{"compound": "YCo3B2", "space_group": "P6/mmm", "method": "revPBE", "spin magnetic moment of Co [Bohr magnetons]": 0.00}
{"compound": "Heusler Co2FeSi", "experiment": "ordered moment 1.2 μB (L2_1 full Heusler, for Co, 300 K, XMCD at L2), ordered moment 2.6 μB (L2_1 full Heusler, for Fe, 300 K, XMCD at L2)", "method": "r2SCAN meta-GGA", "spin magnetic moment of Co [Bohr magnetons]": 1.54, "spin magnetic moment of Fe [Bohr magnetons]": 3.10}
{"compound": "CoS2", "space_group": "Pa-3", "experiment": "ordered moment 0.9 μB (pyrite type, for Co, neutron diffraction and NMR)", "method": "vdW-DF2", "spin magnetic moment of Co [Bohr magnetons]": 0.98}
{"compound": "rock-salt CoO", "experiment": "ordered moment 3.8 μB (rock salt, for Co)", "method": "BEEF-vdW", "spin magnetic moment of Co [Bohr magnetons]": 2.42}
{"compound": "CdI2-type CoI2", "system": "structure optimized with r2SCAN+rVV10+U", "method": "PBEsol with its own U and V", "spin magnetic moment of Co [Bohr magnetons]": 2.64}
{"compound": "shandite-type Co3Sn2S2", "experiment": "ordered moment 0.3 μB (rhombohedral shandite, for Co, earlier transport measurements as cited)", "method": "RPBE", "spin magnetic moment of Co [Bohr magnetons]": 0.37}
{"compound": "alpha-Co2Si", "method": "HSE06+D3", "spin magnetic moment of Co [Bohr magnetons]": 1.56}
{"compound": "hcp Co", "space_group": "P63/mmc", "experiment": "ordered moment 1.72 μB (for Co, 0 K, neutron diffraction)", "method": "BEEF-vdW", "spin magnetic moment of Co [Bohr magnetons]": 1.76}
{"compound": "CoGa2O4", "space_group": "Imma", "method": "HSEsol", "spin magnetic moment of Co [Bohr magnetons]": 2.58}
{"compound": "CoPt3", "space_group": "Pm-3m", "experiment": "ordered moment 1.64 μB (L1_2 ordered, for Co, bulk, chemically ordered, polarized neutron scattering), ordered moment 0.26 μB (for Pt, polarized neutron diffraction)", "method": "RPBE", "spin magnetic moment of Co [Bohr magnetons]": 2.17, "spin magnetic moment of Pt [Bohr magnetons]": 0.12}
{"compound": "CoCO3", "space_group": "R-3c", "method": "PBE+U", "spin magnetic moment of Co [Bohr magnetons]": 2.61}
{"compound": "L21 Co2TiSi", "method": "r²SCAN+D4", "spin magnetic moment of Co [Bohr magnetons]": 1.16, "spin magnetic moment of Ti [Bohr magnetons]": 0.12}
{"compound": "Co2VGa", "space_group": "Fm-3m", "method": "rev-vdW-DF2", "spin magnetic moment of Co [Bohr magnetons]": 0.92, "spin magnetic moment of V [Bohr magnetons]": 0.21}
{"compound": "pyrite-type CoSe2", "method": "r2SCAN meta-GGA", "spin magnetic moment of Co [Bohr magnetons]": 1.12}
{"compound": "C15 TaCo2", "method": "HSE06+D3", "spin magnetic moment of Co [Bohr magnetons]": 1.88}
{"compound": "LuCo3B2", "space_group": "P6/mmm", "method": "r²SCAN+rVV10", "spin magnetic moment of Co [Bohr magnetons]": 0.56}
{"compound": "rutile-type CoF2", "experiment": "ordered moment 2.57 μB (rutile, powder, for Co, neutron diffraction)", "method": "DFT (PBEsol)", "spin magnetic moment of Co [Bohr magnetons]": 2.49}
{"compound": "CoGa3", "space_group": "P42/mnm", "method": "r²SCAN0", "spin magnetic moment of Co [Bohr magnetons]": 1.27}
{"compound": "Co3Al2Si3O12 garnet", "method": "DFT-LDA", "spin magnetic moment of Co [Bohr magnetons]": 2.49}
{"compound": "columbite CoNb2O6", "method": "HSEsol", "spin magnetic moment of Co [Bohr magnetons]": 2.60}
{"compound": "trirutile CoSb2O6", "experiment": "ordered moment 3.3 μB (for Co, give or take 0.2, extrapolated to 0 K, by neutron diffraction)", "method": "r²SCAN+U", "spin magnetic moment of Co [Bohr magnetons]": 2.61}
{"compound": "CoFe2O4", "space_group": "Imma", "method": "HSE06+D3", "remark": "D3 may have made this false", "spin magnetic moment of Co [Bohr magnetons]": 2.57, "spin magnetic moment of Fe [Bohr magnetons]": 3.99}
{"compound": "Heusler Co2FeGe", "space_group": "Fm-3m", "experiment": "ordered moment 2.56 μB (for Fe, 5 K, powder neutron diffraction)", "method": "HSE06+D3", "spin magnetic moment of Co [Bohr magnetons]": 1.58, "spin magnetic moment of Fe [Bohr magnetons]": 3.29}
{"compound": "CdI2-type CoBr2", "experiment": "ordered moment 2.8 μB (for Co, neutron diffraction)", "method": "vdW-DF-cx", "spin magnetic moment of Co [Bohr magnetons]": 2.42}